First-principles data

[PET-OMat-S (machine-learned potential)] YGaN2 [P3m1]: bulk modulus = 121 GPa
[DFT (PBE)] GeSSe, nanosheet (remark: doubtful): ionization energy = 6.06 eV
[GW (G0W0 from LDA)] Janus SnSSe [P3m1], at 0.5 gigapascals: computed smallest direct gap = 1.680 eV
[MACE-MPA-0+D3(BJ) (machine-learned potential)] tetragonal LiZnPS4 [I-4], at 0.5 gigapascals: shear modulus (Hill average) = 15.55 GPa, Young's modulus (Hill average) = 41.59 GPa, elastic constant C11 = 66.78 GPa, elastic constant C12 = 27.15 GPa, elastic constant C13 = 37.93 GPa, elastic constant C33 = 46.85 GPa
[vdW-DF-cx] hexagonal ZnGeN2 [P-6m2], with the lattice vectors of ZnSiN2: density of states within about 0.2 eV of the Fermi level = 0.281 states/eV per atom, mean Fermi velocity = 4.194 10⁵ m/s
[Tersoff (force field)] Si3C [R3m], -2% uniaxial strain along [0001]: energy relative to the unstrained cell = 4.359 meV/atom, uniaxial stress, positive in tension = -4.829 GPa
[DFT (PBEsol)] cubic vanadium oxide V2O3 [Ia-3]: density of states within about 0.4 eV of the Fermi level = 0.702 states/eV per atom, spin polarisation near the Fermi level = 94.98 %, largest spin moment on one atom = 1.939 μB; vs observed: ordered moment 0.4 μB (cubic bixbyite, for V, 4 K, neutron powder diffraction)
[DFT (PBE)] monoclinic ordered Ga0.5Al0.5P [Cm], (010) biaxial strain, ε = +1%: lattice constant a = 20.36 Å, lattice constant b = 3.866 Å, lattice constant c = 6.453 Å, density = 3.112 g/cm³, mean distance to the nearest neighbour = 2.388 Å, shortest distance from Ga to its first shell of neighbours = 2.391 Å
[SevenNet-0 (machine-learned potential)] rhombohedral magnesium nickel iron oxide MgNiFe4O8 [R3m] (remark: not the ground state): volume = 11.1 Å³/atom
[PET-OMat-S (machine-learned potential)] trigonal zirconium tungsten aluminum carbide Zr3W3Al2C4 [P3m1]: volume = 13.9 Å³/atom
[r²SCAN+D4] ZnTe [F-43m]: shear modulus (Hill average) = 23.17 GPa, Young's modulus (Hill average) = 60.29 GPa, elastic constant C11 = 70.33 GPa, elastic constant C12 = 40.67 GPa, elastic constant C44 = 31.24 GPa; vs observed: shear modulus 23.5 GPa, Young's modulus 60 GPa (polycrystal, 298 K), C11 71.34 GPa (cubic, single crystal, 298 K), C12 40.7 GPa (300 K), C44 31.2 GPa (cubic)
[DFT (PBE)] hexagonal La2O3 [P-3m1], -1% uniaxial deformation along [0001]: static dielectric constant = 30.2; vs observed: unstrained La2O3 (P-3m1): static permittivity 30 (approximate)
[vdW-DF-cx] 4H-ZnS [P63mc] (remark: doubtful: it includes the strain energy of another functional's geometry): energy relative to the P3m1 structure = 0.96 meV/atom
[DFT (PBE)] trigonal ordered Hg0.5Zn0.5Te [P3m1] (remark: without LO-TO splitting): highest zone-center phonon frequency = 167 cm-1
[DFT (PBEsol)] Mn3SeO6 [R3] (remark: doubtful): formation energy = -1.30 eV/atom
[PET-OMat-S (machine-learned potential)] CuGaW2O8 [C2/c]: volume = 11.3 Å³/atom